Simulation summary

hafnium zirconium niobium oxide Hf<sub>2</sub>ZrNbO<sub>8</sub> (space group P-4m2, tetragonal), +0.75% [110] uniaxial strain
functional: MACE-MPA-0 (machine-learned potential)
strain energy: 0.833 meV atom⁻¹
axial stress under uniaxial loading (tensile positive): 3.130 GPa

CuBiSeCl<sub>2</sub> (space group Cmcm, orthorhombic)
functional: r2SCAN+D3(BJ)
volumetric mass density: 6.197 g/cm³
average nearest-neighbor distance ⟨d<sub>NN</sub>⟩: 2.612 Å
lattice constant a: 4.102 Å
unit cell dimension b: 12.71 Å
lattice constant c: 8.683 Å
avg. NN distance at the Se site (2 neighbors): 2.325 Å

ErAl2 (space group Fd-3m)
functional: PBE
remark: doubtful: the run may have ended in a false, metastable or unconverged electronic or spin state
magnetic moment: 0.81 μ_B/atom
experimental value: saturation moment per atom = 2.567 μB (single crystal, 2 K, SQUID magnetometry at 7 T along the easy axis [111])

LiGaS2 (space group Cm)
functional: PBEsol
volumetric mass density: 2.926 g/cm³
average nearest-neighbor distance ⟨d<sub>NN</sub>⟩: 2.262 Å
experimental value: LiGaS2 (Pna21): density = 2.94 g/cm³ (calculated X-ray density)

SbBN<sub>2</sub> (space group P-3m1, trigonal)
functional: r2SCAN+rVV10
remark: without LO-TO splitting
ω<sub>max</sub>(Γ): 759 cm-1

indium aluminum antimonide In<sub>2</sub>AlSb<sub>3</sub> (space group P3m1, trigonal)
functional: PBE+D3(BJ)
cell volume per atom: 33.2 Å³ per atom

TiSi3O8 (space group C2/m), on the lattice of GeSi3O8
functional: r²SCAN
harmonic mean of the directional hole effective masses: 1.418 mₑ

ordered Sc<sub>0.5</sub>Ga<sub>0.5</sub>N (space group P3m1, trigonal)
functional: GW (G0W0 from PBE)
theoretical band gap: 2.72 eV